orthorhombic lanthanum scandate by TPSS (remark: doubtful: it includes the strain energy of another functional's geometry) => formation energy from the elements -3.6 eV atom⁻¹
PdAuSn8, (010) film, about 12 Å thick (on the ordered crystal's own axes), with In for the outermost Sn by DFT-PBE (remark: doubtful) => near-Fermi-level density of states (DOS, window half-width ≈ 0.2 eV) 0.437 states/eV per atom
SrAuSi3 (space group I4mm), silver atom occupying a gold lattice site, 1 in 5 by vdW-DF-C09 (remark: doubtful: it includes the strain energy of another functional's geometry) => substitutional energy 0.8 eV
indium(III) arsenide, (110) thin film, about 9 Å thick, with P for the outermost As by HSE06@PBE => theoretical band gap 1.3 eV
In2AlAs2Sb(100) surface (space group Imm2), 4.4 Å film by RPBE => electron affinity χ 3.7 eV
platinum dibismuthide (space group P31m) by DFT-PBE => average volume per atom 27 A^3/atom [observed: PtBi2 (Pa-3): volume = 25.09 Å³/atom (diffraction)]
K2ZrWO6 (space group P4/mmm), Sb substituting for Zr, 1 in 4 by r2SCAN+rVV10 => near-Fermi-level density of states (DOS, window half-width ≈ 0.4 eV) 0.030 states/eV per atom
YAl2N3 (space group Cmc21), (110) surface, 15.0 Å film by DFT-HSE06 => theoretical minimum vertical band gap 3.010 eV
ZrTi7N4(010) surface (space group Amm2), 3.5 Å film by revPBE (remark: doubtful: it includes the strain energy of another functional's geometry) => specific surface energy 2.3 J/m^2
Zn3SeTe2 (space group P3m1) by PBEsol+D3 => lowest optical-branch frequency at the BZ center (negative for an imaginary mode) 29.01 1/cm
auric oxide (space group Fdd2) by DFT-r2SCAN => lattice parameter along the a axis 10.56 Å, cell length b 12.89 Å, c-axis lattice parameter 3.902 Å, density ρ 11.05 g/cc, avg. NN distance r_NN 1.984 Å, shortest interatomic contact 1.964 Å [observed: a = 10.52, b = 12.827, c = 3.838 Å (diffraction, on the paper's own axes), density = 11.33 g/cm³]
GaAl4P5(11-20) surface (space group R3m), 5.8 Å film by DFT-PBE => ionisation energy 5.6 eV